First-principles data

[DFT (PBEsol)] cubic BaTiO₃ (barium titanium oxide) (Pm3̄m), lattice fixed to that of SrTiO₃: lowest optical phonon at the zone centre (negative if imaginary) = 101.0 cm⁻¹, mean electronic relative permittivity = 6.701 [expt.: unstrained BaTiO3 (P4mm): electronic permittivity = 5.76 (approximate, square of visible refractive index 2.4)]
[DFT-LDA] InGaPAs (R3m), -2.4% biaxial strain in the (0001) plane: lowest optical phonon at the zone centre (negative if imaginary) = 50.74 cm⁻¹
[EAM (force field)] cubic Ag-Co-Pb compound Ag₂CoPb (Fm3̄m) (remark: not the ground state): lowest optical phonon at the zone centre (negative if imaginary) = 105.5 cm⁻¹
[DFT (PBE)] monoclinic RuAs₄ (ruthenium arsenide) (P2₁/c): lowest optical phonon at the zone centre (negative if imaginary) = 97.79 cm⁻¹
[PBE+D3(BJ)] trigonal Te (P3121), -1.5% biaxial strain in the (11-20) plane: lowest optical phonon at the zone centre (negative if imaginary) = 79.20 cm⁻¹
[DFT (PBEsol)] ZrSSe, isolated sheet: lowest optical phonon at the zone centre (negative if imaginary) = 114.5 cm⁻¹
[WC] orthorhombic Li₆CoMnN₄ (lithium cobalt manganese nitride) (I222) (remark: doubtful): lowest optical phonon at the zone centre (negative if imaginary) = 116.4 cm⁻¹
[DFT (PBEsol)] minrecordite CaZnC₂O₆: lowest optical phonon at the zone centre (negative if imaginary) = 128.7 cm⁻¹, mean electronic relative permittivity = 3.111, long-wavelength refractive index (mean over directions) = 1.764, birefringence (extraordinary less ordinary index) = -0.226 [expt.: refractive index = 1.55 (minrecordite, at 589 nm, along c)]
[DFT (PBE)] KBiO2 (R-3m), at 5 GPa: lowest optical phonon at the zone centre (negative if imaginary) = 28.67 cm⁻¹
[WC] orthorhombic Pd-Cu-Sn compound PdCuSn₂ (Pnnm): lowest optical phonon at the zone centre (negative if imaginary) = 45.07 cm⁻¹
[PET-OMAD-S (machine-learned potential)] cubic Ti-W compound TiW (Pm3̄m), ε_biax = +1% in the (001) plane, all other strains zero: lowest optical phonon at the zone centre (negative if imaginary) = 252.8 cm⁻¹
[DFT (PBEsol)] 2H-SiC (P6₃mc), under 15 GPa: lowest optical phonon at the zone centre (negative if imaginary) = 250.2 cm⁻¹, mean electronic relative permittivity = 6.985 [expt.: SiC (P63mc) at ambient pressure: electronic permittivity = 6.84 (along c, long-wavelength limit of Cauchy fit to measured indices)]
[PBE+D3(BJ)] tetragonal LiAsO₂ (P4mm): lowest optical phonon at the zone centre (negative if imaginary) = -102.9 cm⁻¹, mean electronic relative permittivity = 6.946, long-wavelength refractive index (mean over directions) = 2.635
[DFT (PBE)] cubic Ce-Ni-Cd compound CeNi₄Cd (F4̄3m), +1.5% strain along the [001] axis, no transverse cell relaxation: lowest optical phonon at the zone centre (negative if imaginary) = 101.9 cm⁻¹
[SevenNet-l3i5 (machine-learned potential)] orthorhombic Zr₄HfO₁₀ (zirconium hafnium oxide) (Immm): lowest optical phonon at the zone centre (negative if imaginary) = -155.2 cm⁻¹
[PBE+D3(BJ)] 1T-TiSe2 (P-3m1): lowest optical phonon at the zone centre (negative if imaginary) = 140.3 cm⁻¹